First-principles data

Task: estimate the PBEsol, from the elastic constants result for TiNiP in Pnma, #62.
Answer: compressional wave speed in the polycrystal 7.56 km s⁻¹, polycrystalline shear wave velocity v$_{s}$ 4.20 km s⁻¹ and Debye characteristic temperature from elastic data 606 K

Q: What does r2SCAN+U, from the elastic constants give for LiFeO2 in P4/mmm?
A: The compressional wave speed in the polycrystal is 8.71 km s⁻¹, the polycrystalline shear wave velocity v$_{s}$ is 5.14 km s⁻¹ and the Debye characteristic temperature from elastic data is 817 K.
Experiment gives LiFeO2 (alloy, Fm-3m) a Debye temperature of 592 K (calorimetric, T³ term of low-temperature heat capacity).

Task: estimate the r2SCAN+rVV10, from the elastic constants result for RbCdSb in P$\bar{6}$m2, #187.
Answer: compressional wave speed in the polycrystal 3.11 km s⁻¹, polycrystalline shear wave velocity v$_{s}$ 1.82 km s⁻¹ and Debye characteristic temperature from elastic data 173 K

Task: estimate the r2SCAN, from the elastic constants result for Ti$_{2}$CuAl$_{5}$ in P4/mmm, #123.
Answer: compressional wave speed in the polycrystal 7.69 km s⁻¹, polycrystalline shear wave velocity v$_{s}$ 4.69 km s⁻¹ and Debye characteristic temperature from elastic data 625 K